Simulation summary

1. orthorhombic HoCoO$_{3}$, using the r2SCAN+U-optimized structure: r²SCAN0 (remark: 4f levels left out) calculated band gap 4.52 eV
2. Ba1 Er2 O5 Zn1 [#62]: r²SCAN0 (remark: 4f levels left out) calculated band gap 5.83 eV
3. ZrSe3 [P21/m], on the r2SCAN+rVV10 structure: QSGW calculated band gap 1.53 eV [experiment: optical gap 1.25 eV (ZrSe3 type)]
4. NbSbO4 [Pna21]: PBE+D3 calculated band gap 2.70 eV [experiment: band gap 3.1 eV (powder)]
5. α-Sn: HSEsol calculated band gap 0.00 eV [experiment: band gap 0.0 eV (α (gray tin), zero-gap)]
6. Ge1 Li2 Zn1 [#216], geometry optimized with r2SCAN: r²SCAN0 calculated band gap 1.12 eV
7. B3 K1 O5 [#14]: rVV10 calculated band gap 4.93 eV
8. K2AgIn3Se6 [C2/c], on the r2SCAN+rVV10 structure: CAM-B3LYP calculated band gap 4.61 eV
9. lacunar spinel GaNb$_{4}$S$_{8}$: BEEF-vdW calculated band gap 0.00 eV [experiment: band gap 0.13 eV (cubic lacunar spinel, single crystal, 300 K, infrared reflectivity)]
10. chalcopyrite AgInSe2 [I-42d], on the r2SCAN+rVV10 structure: HSE06 hybrid DFT calculated band gap 0.91 eV [experiment: band gap 1.18 eV]
11. monoclinic CrCl$_{3}$: r²SCANh calculated band gap 3.55 eV [experiment: optical gap 3.1 eV (monoclinic layered, optical transmission)]
12. YBCO-124 (Ba2YCu4O8): PBE0 calculated band gap 0.00 eV
13. Cd1 Cs1 Dy1 Se3 [#63]: HSE06+D3 (remark: 4f levels left out) calculated band gap 3.03 eV [experiment: band gap 2.51 eV (single crystal, (001) face)]
14. sillenite-type Bi$_{12}$GeO$_{20}$: rVV10 calculated band gap 2.24 eV [experiment: band gap 3.25 eV (optical)]
15. As1 Cu4 K1 S4 [#4], geometry optimized with r2SCAN: HSE06 hybrid DFT calculated band gap 2.27 eV
16. Cr2O3 [R-3c]: PBE0 calculated band gap 5.34 eV [experiment: band gap 3.3 eV (mostly optical)]
17. cubic CoSe$_{2}$: HSE06 hybrid DFT calculated band gap 0.00 eV [experiment: band gap 0 eV (a metal, no gap)]
18. Cu1 Rb2 S4 V1 [#70]: revPBE+D3 calculated band gap 1.29 eV
19. Rb2Zn3(SeO3)4 [P21/c]: LAK calculated band gap 4.57 eV
20. K1 Sb1 Se2 [#2], r2SCAN+rVV10 optimized structure: HISS calculated band gap 2.31 eV
21. O1 Se1 Th1 [#129]: optB88-vdW calculated band gap 0.89 eV [experiment: band gap 1.65 eV (single crystal, single-crystal optical absorption)]
22. cubic pyrochlore Cd$_{2}$Re$_{2}$O$_{7}$: vdW-DF3-opt2 calculated band gap 0.00 eV [experiment: band gap 0 eV (pyrochlore, a metal, no gap)]
23. Eu3Fe5O12 [Ia-3d]: r²SCAN+rVV10 calculated band gap 0.21 eV
24. chalcopyrite LiInTe$_{2}$: r2SCAN meta-GGA calculated band gap 1.88 eV [experiment: band gap 1.5 eV (tetragonal, direct)]
25. Fe2 O9 Se3 [#176]: rev-vdW-DF2 calculated band gap 1.06 eV
26. ceria (CeO2) [Fm-3m]: HSE06+D3 calculated band gap 3.72 eV [experiment: band gap 3.15 eV]
27. Ge1 In2 Na2 S6 [#9], r2SCAN+rVV10 optimized structure: B3LYP calculated band gap 3.66 eV [experiment: band gap 3.17 eV (powder, 298 K, UV-vis diffuse reflectance)]
28. SrAl2O4 [P21]: AM05 calculated band gap 4.32 eV [experiment: optical gap 6.5 eV (onset of fundamental absorption in VUV spectra)]
29. B6 Ca1 [#221]: PBE0 calculated band gap 1.05 eV [experiment: band gap 1.15 eV (cubic hexaboride, single crystal, ARPES combined with RIXS and x-ray absorption)]
30. Cl4 Cs2 Cu1 [#62]: rev-vdW-DF2 calculated band gap 0.31 eV
31. Cs1 O12 Se2 Ta3 [#164], geometry optimized with r2SCAN: r²SCAN0 calculated band gap 5.26 eV
32. LBO (LiB3O5) [Pna21]: RPBE (remark: it relaxed far from the starting structure) calculated band gap 6.45 eV [experiment: optical gap 8.0 eV (single crystal, absorption edge at 155 nm)]